## Bi2CuSn (C2/m, no. 12), at a pressure of 0.5 GPa
TPSS results
density of states within about 0.2 eV of the Fermi energy: 0.533 states/eV per atom
mean Fermi speed: 9.361 10⁵ m/s

## Sn2GeS3 (P-3m1)
DFT-PBEsol results
remark: without LO-TO splitting
highest optical phonon frequency at Γ: 238 cm^-1

## Th2Zn (I4/mcm, no. 140)
r2SCAN+SOC results
density of states within about 0.2 eV of the Fermi energy: 0.966 states/eV per atom

## GeHf5N8 (F-43m, no. 216)
HSE06@PBE results
calculated VBM–CBM gap: 1.84 eV

## B2O7PbSc2 (R32, no. 155)
DFT-PBE results
formation energy from the elements: -2.63 eV/atom

## Ba2CoWO6 (Fm-3m), +0.75% biaxial strain in the (001) plane
PET-OMat-S (machine-learned potential) results
cell volume per atom: 14.0 Å3/atom
experiment: unstrained Ba2CoWO6 (Fm-3m): volume 13.33 Å³/atom (diffraction)

## NbSi4TaV2 (Pmmm, no. 47), at a pressure of 16 GPa
DFT-PBE results
density of states within about 0.2 eV of the Fermi energy: 0.571 states/eV per atom

## HfWCoSi2 (I-4m2), +3% biaxial strain in the (001) plane
PET-OMat-S (machine-learned potential) results
E(ε) − E(0): 13.28 meV/atom
mean in-plane normal stress in the tension-positive convention: 4.018 GPa

## Ni2SiZn (Fm-3m, no. 225)
DFT-r2SCAN results
density of states within about 0.2 eV of the Fermi energy: 0.413 states/eV per atom
mean Fermi speed: 7.240 10⁵ m/s
Voigt–Reuss–Hill shear modulus: 52.94 GPa
E_Hill: 145.9 GPa
elastic stiffness constant C11: 226.0 GPa
elastic stiffness constant C12: 185.4 GPa

## Ge2SSeSn2 (P4mm, no. 99)
DFT-PBE results
remark: doubtful: it includes the strain energy of another functional's geometry
formation energy from the elements: 0.03 eV/atom

## SrMgO2 (P4/mmm)
DFT-PBEsol results
directional harmonic mean hole mass ⟨1/m_h*⟩⁻¹: 1.050 m_0
Voigt–Reuss–Hill shear modulus: 73.51 GPa
E_Hill: 180.9 GPa
elastic stiffness constant C11: 202.7 GPa
elastic stiffness constant C12: 72.38 GPa

## GeSn3C4 (Pmm2)
rev-vdW-DF2 results
cell volume per atom: 15.7 Å3/atom